{"formula": "calcium metaniobate (CaNb2O6)", "sg": "C2/m", "case": "neutral calcium vacancy, 36-atom supercell", "xc": "r²SCAN", "theoretical largest energy gap near the Fermi level [eV]": 2.350, "theoretical HOMO-LUMO energy gap ΔEHL [eV]": 0.954}
{"formula": "Rb2SrCaAs2", "sg": "P-4m2", "case": "neutral Ca vacancy, 24-atom cell", "xc": "HSE06", "theoretical largest energy gap near the Fermi level [eV]": 0.888, "theoretical HOMO-LUMO energy gap ΔEHL [eV]": 0.000, "net spin magnetization integrated over the cell [μ_B]": 2, "highest spin magnetic moment among all atomic sites [μ_B]": 0.198}
{"formula": "Sr4RuGaO8", "sg": "Cmmm", "case": "neutral Ga interstitial, 28-atom cell", "xc": "HSE06", "remark": "not the ground state; doubtful: the run may have ended in a false, metastable or unconverged electronic or spin state", "theoretical largest energy gap near the Fermi level [eV]": 0.904, "theoretical HOMO-LUMO energy gap ΔEHL [eV]": 0.000, "highest spin magnetic moment among all atomic sites [μ_B]": 0.962}
{"formula": "BaThP2O8", "sg": "C2/c", "case": "neutral O vacancy (site 1 of 4), 48-atom cell", "xc": "HSE06", "theoretical largest energy gap near the Fermi level [eV]": 5.304, "theoretical HOMO-LUMO energy gap ΔEHL [eV]": 5.304}
{"formula": "HCuTlSeO5", "sg": "P21/m", "case": "aluminum-on-thallium substitution, substituted fraction x = 1/4", "xc": "rVV10", "remark": "not the ground state", "theoretical largest energy gap near the Fermi level [eV]": 0.542, "theoretical HOMO-LUMO energy gap ΔEHL [eV]": 0.147}
{"formula": "ordered ZnS0.375Te0.625", "sg": "Pm", "case": "neutral zinc vacancy (site 7 of 8), 32-atom supercell", "xc": "GGA-PBEsol", "theoretical largest energy gap near the Fermi level [eV]": 0.956, "theoretical HOMO-LUMO energy gap ΔEHL [eV]": 0.000}
{"formula": "orthorhombic SiS2", "sg": "Ibam", "xc": "DD-r²SCANH", "theoretical largest energy gap near the Fermi level [eV]": 4.836, "theoretical HOMO-LUMO energy gap ΔEHL [eV]": 4.836}
{"formula": "Pb3Sn2S3Te2", "sg": "Cm", "xc": "HSE06", "theoretical largest energy gap near the Fermi level [eV]": 0.907, "theoretical HOMO-LUMO energy gap ΔEHL [eV]": 0.907}
{"formula": "Pb3Ga3Ge2SbO14", "sg": "P321", "case": "neutral gallium vacancy, 46-atom supercell", "xc": "r²SCAN", "theoretical largest energy gap near the Fermi level [eV]": 2.289, "theoretical HOMO-LUMO energy gap ΔEHL [eV]": 0.341}
{"formula": "InAl5AsSb5", "sg": "P3m1", "xc": "HSE06", "theoretical largest energy gap near the Fermi level [eV]": 1.192, "theoretical HOMO-LUMO energy gap ΔEHL [eV]": 1.192}
{"formula": "chalcopyrite copper indium telluride", "xc": "HSE06", "theoretical largest energy gap near the Fermi level [eV]": 0.978, "theoretical HOMO-LUMO energy gap ΔEHL [eV]": 0.978, "experimental value": "band gap 1.0 eV"}
{"formula": "Ga3AlSeTe5", "sg": "Cm", "xc": "revPBE0", "theoretical largest energy gap near the Fermi level [eV]": 1.895, "theoretical HOMO-LUMO energy gap ΔEHL [eV]": 1.895}
{"formula": "Bi2S3O12", "sg": "C2/c", "case": "bromine-on-oxygen substitution (site 1 of 6), substituted fraction x = 1/24", "xc": "HISS", "remark": "doubtful", "theoretical largest energy gap near the Fermi level [eV]": 2.648}
{"formula": "zinc orthotitanate (Zn2TiO4)", "sg": "Imma", "case": "gallium-on-zinc substitution (4-fold site), substituted fraction x = 1/8", "xc": "PBEsol+U", "theoretical largest energy gap near the Fermi level [eV]": 1.317, "theoretical HOMO-LUMO energy gap ΔEHL [eV]": 0.000, "experimental value": "undoped Zn2TiO4 (cubic inverse spinel, Fd-3m): optical gap 3.56 eV (direct Tauc plot, phase assigned within multiphase powder, diffuse reflectance Tauc plot)"}
{"formula": "ordered Mg0.25Cd0.5Hg0.25S", "sg": "Pm", "xc": "HSE06", "theoretical largest energy gap near the Fermi level [eV]": 2.090, "theoretical HOMO-LUMO energy gap ΔEHL [eV]": 2.090}
{"formula": "PbCO2Cl", "sg": "C2/m", "xc": "TM", "theoretical largest energy gap near the Fermi level [eV]": 3.231, "theoretical HOMO-LUMO energy gap ΔEHL [eV]": 3.231}
{"formula": "NaIn2GaI4", "sg": "P2/m", "xc": "HSE06", "theoretical largest energy gap near the Fermi level [eV]": 1.866, "theoretical HOMO-LUMO energy gap ΔEHL [eV]": 1.866}
{"formula": "Mg2SnGeN4", "sg": "Pmn21", "case": "Cu substituting for Mg, 1 in 8", "xc": "HSE06", "remark": "doubtful", "theoretical largest energy gap near the Fermi level [eV]": 2.194}
{"formula": "Al2B2P3Sb", "sg": "R3m", "case": "neutral P vacancy (site 3 of 3), 32-atom cell", "xc": "GGA-PBEsol", "remark": "doubtful: the moment doesn't fit the electron count, so bands are partly filled on this k-mesh", "theoretical largest energy gap near the Fermi level [eV]": 0.355, "theoretical HOMO-LUMO energy gap ΔEHL [eV]": 0.000}
{"formula": "KLiS", "sg": "P63/mmc", "case": "Cl substituting for S, 1 in 8", "xc": "DD-PBE0", "theoretical largest energy gap near the Fermi level [eV]": 3.361, "theoretical HOMO-LUMO energy gap ΔEHL [eV]": 0.000}
{"formula": "LiGeBiTe3", "sg": "P3m1", "case": "neutral Li vacancy, 24-atom cell", "xc": "GGA-PBEsol", "theoretical largest energy gap near the Fermi level [eV]": 0.785, "theoretical HOMO-LUMO energy gap ΔEHL [eV]": 0.000}
{"formula": "chalcopyrite silver aluminium sulfide", "sg": "I-42d", "case": "lithium-on-aluminum substitution, substituted fraction x = 1/10", "xc": "HSE06", "remark": "doubtful: a missing or small moment may come from starting with too little spin, or none", "theoretical largest energy gap near the Fermi level [eV]": 2.931, "theoretical HOMO-LUMO energy gap ΔEHL [eV]": 0.000, "experimental value": "AgAlS2 (I-42d): band gap 3.19 eV (the energy of the direct band-edge exciton, at 300 K, by thermoreflectance spectroscopy, on a single crystal)"}
{"formula": "ordered Sc0.5Ga0.125Al0.375N", "sg": "Cm", "xc": "MS-PBEl", "theoretical largest energy gap near the Fermi level [eV]": 2.914, "theoretical HOMO-LUMO energy gap ΔEHL [eV]": 2.914}
{"formula": "RbInW2O8", "sg": "P-3m1", "case": "Ta substituting for W, 1 in 6", "xc": "HSE06", "theoretical largest energy gap near the Fermi level [eV]": 4.825, "theoretical HOMO-LUMO energy gap ΔEHL [eV]": 1.520, "net spin magnetization integrated over the cell [μ_B]": 1, "highest spin magnetic moment among all atomic sites [μ_B]": 0.662}
{"formula": "Mg2Cd3HgS6", "sg": "Cm", "xc": "GGA-PBEsol", "theoretical largest energy gap near the Fermi level [eV]": 1.219, "theoretical HOMO-LUMO energy gap ΔEHL [eV]": 1.219}
{"formula": "Ba4GeBr4", "sg": "C2/m", "case": "neutral barium vacancy (next to 4 Br and 2 Ge), 27-atom supercell", "xc": "PBE0-1/3", "remark": "doubtful", "theoretical largest energy gap near the Fermi level [eV]": 1.643, "theoretical HOMO-LUMO energy gap ΔEHL [eV]": 1.643}
{"formula": "Ba6ZrO8", "sg": "I4/mmm", "case": "potassium-on-barium substitution, substituted fraction x = 1/12", "xc": "GGA-PBEsol", "remark": "doubtful: the moment doesn't fit the electron count, so bands are partly filled on this k-mesh", "theoretical largest energy gap near the Fermi level [eV]": 2.753, "theoretical HOMO-LUMO energy gap ΔEHL [eV]": 0.000}
{"formula": "KBiSe2", "sg": "R3m", "case": "neutral bismuth vacancy, 28-atom supercell", "xc": "r²SCAN", "theoretical largest energy gap near the Fermi level [eV]": 1.826, "theoretical HOMO-LUMO energy gap ΔEHL [eV]": 0.000, "experimental value": "undoped KBiSe2 (R-3m): band gap 1.09 eV (powder, diffuse reflectance)"}
{"formula": "Bi3SbS3Te3", "sg": "Cm", "xc": "HSE06+D3(BJ)", "theoretical largest energy gap near the Fermi level [eV]": 0.782, "theoretical HOMO-LUMO energy gap ΔEHL [eV]": 0.782}
{"formula": "lanthanum(III) tungstate (La2W3O12)", "sg": "C2/c", "case": "cadmium-on-lanthanum substitution, substituted fraction x = 1/4", "xc": "DD-r²SCANH", "remark": "doubtful", "theoretical largest energy gap near the Fermi level [eV]": 3.938}
{"formula": "Sn3Ge3Se4Te2", "sg": "Cm", "xc": "HSE06", "theoretical largest energy gap near the Fermi level [eV]": 0.496, "theoretical HOMO-LUMO energy gap ΔEHL [eV]": 0.496}
{"formula": "Y2ScN3", "sg": "P-3m1", "xc": "CAM-B3LYP", "theoretical largest energy gap near the Fermi level [eV]": 3.779, "theoretical HOMO-LUMO energy gap ΔEHL [eV]": 3.779}